r2SCANh run on Mg6SbAs3 (Ia-3) finished: theoretical smallest valence-to-conduction band separation at the same k-point = 1.87 eV, theoretical E_gap with SO coupling = 1.74 eV, crystal density = 3.28 g/cm3, decomposition energy (negative if stable) = 18 meV per atom
HSE06 run on K2CuO2 (Immm) finished: theoretical smallest valence-to-conduction band separation at the same k-point = 3.31 eV, crystal density = 3.73 g/cm3, decomposition energy (negative if stable) = 65 meV per atom
r2SCAN run on Hf2GeN4 (P21/m) finished: theoretical smallest valence-to-conduction band separation at the same k-point = 1.69 eV
HSE06 run on holmium oxybromide (Pmmn) (remark: 4f levels left out) finished: theoretical smallest valence-to-conduction band separation at the same k-point = 5.72 eV
HSE06 run on BaMn3FeF11 (R3) finished: theoretical smallest valence-to-conduction band separation at the same k-point = 3.09 eV
HSE06 run on PbHg2F6 (Immm) finished: theoretical smallest valence-to-conduction band separation at the same k-point = 4.04 eV
HSE06 run on LiCu2NbS4 (I-4) finished: theoretical smallest valence-to-conduction band separation at the same k-point = 3.13 eV
HSE06 run on Cu2Ta4O11 (C2/c) finished: theoretical smallest valence-to-conduction band separation at the same k-point = 2.77 eV
r2SCAN run on AgAlI4 (I-4) finished: theoretical smallest valence-to-conduction band separation at the same k-point = 3.66 eV
r2SCAN run on YGeO3 (P21/c) finished: theoretical smallest valence-to-conduction band separation at the same k-point = 4.68 eV
HSE06 run on Fe2MoO6 (Pbcn) finished: theoretical smallest valence-to-conduction band separation at the same k-point = 3.02 eV
r2SCAN run on Na4MoSe5 (P213), spin polarization neglected finished: theoretical smallest valence-to-conduction band separation at the same k-point = 0.98 eV
HSE06 run on AlO(NO3) (P21) finished: theoretical smallest valence-to-conduction band separation at the same k-point = 5.43 eV
r2SCAN+U run on Y2Mn2O5 (P-3m1) finished: theoretical smallest valence-to-conduction band separation at the same k-point = 2.44 eV
r2SCAN run on ScGeNbO6 (P42nm) finished: theoretical smallest valence-to-conduction band separation at the same k-point = 2.55 eV
HSE06 run on Na2BeS2 (Ibam) finished: theoretical smallest valence-to-conduction band separation at the same k-point = 4.77 eV, crystal density = 2.15 g/cm3, decomposition energy (negative if stable) = -24 meV per atom
PBE0 run on keatite (silica) (P43212) finished: theoretical smallest valence-to-conduction band separation at the same k-point = 8.33 eV, crystal density = 2.34 g/cm3, decomposition energy (negative if stable) = 10 meV per atom; vs lab value: SiO2 (P42/mnm): optical gap = 8.75 eV (single crystal, 290 K, optical absorption threshold); SiO2 (phase not stated): density = 2.6 g/cm³ (not fused silica)
HSE06 run on Ag3Mn(NO3)F6 (P1) finished: theoretical smallest valence-to-conduction band separation at the same k-point = 3.11 eV
HSE06 run on BeCN2 (Pnma) finished: theoretical smallest valence-to-conduction band separation at the same k-point = 2.91 eV
HSE06 run on Sr4Y4Mn2Fe3Zr3O24 (Cc) finished: theoretical smallest valence-to-conduction band separation at the same k-point = 2.49 eV, crystal density = 5.61 g/cm3, decomposition energy (negative if stable) = 61 meV per atom
HSEsol run on PbMg2O4 (P4122) finished: theoretical smallest valence-to-conduction band separation at the same k-point = 3.09 eV, crystal density = 6.37 g/cm3
HSE06 run on Mn2SiTe4 (P-4m2) finished: theoretical smallest valence-to-conduction band separation at the same k-point = 1.06 eV, theoretical E_gap with SO coupling = 0.92 eV
r2SCANh run on Zn3TeO6 (R3) finished: theoretical smallest valence-to-conduction band separation at the same k-point = 3.12 eV, crystal density = 6.55 g/cm3, decomposition energy (negative if stable) = 30 meV per atom
HSE06 run on Ca6Pd5RhF24 (P-1) finished: theoretical smallest valence-to-conduction band separation at the same k-point = 2.67 eV, crystal density = 4.39 g/cm3, decomposition energy (negative if stable) = 38 meV per atom
HSE06 run on LuCuTe2 (R-3m) finished: theoretical smallest valence-to-conduction band separation at the same k-point = 2.11 eV
HSE06 run on Au3AlO4 (P-1) finished: theoretical smallest valence-to-conduction band separation at the same k-point = 1.55 eV
HSEsol run on silver indium sulfide (R-3m) finished: theoretical smallest valence-to-conduction band separation at the same k-point = 0.81 eV, crystal density = 6.18 g/cm3, decomposition energy (negative if stable) = 64 meV per atom; vs lab value: AgInS2 (chalcopyrite, I-42d): band gap = 1.91 eV (300 K, direct, unpolarised light, photoconductivity), density = 5 g/cm³ (low-temperature form)
HSE06 run on SrSiAs2 (I-42d) finished: theoretical smallest valence-to-conduction band separation at the same k-point = 1.70 eV
r2SCAN run on Ba6Bi2O11 (Cm), spin polarization neglected finished: theoretical smallest valence-to-conduction band separation at the same k-point = 2.15 eV
HSE06 run on chalcopyrite-type zinc germanium phosphide finished: theoretical smallest valence-to-conduction band separation at the same k-point = 2.04 eV; vs lab value: smallest direct gap = 2.37 eV (chalcopyrite, 298 K)
HSE06 run on Cs2AuSn (I-42m) finished: theoretical smallest valence-to-conduction band separation at the same k-point = 1.04 eV, theoretical E_gap with SO coupling = 0.99 eV
r2SCAN run on Y5C3P (R3) finished: theoretical smallest valence-to-conduction band separation at the same k-point = 1.13 eV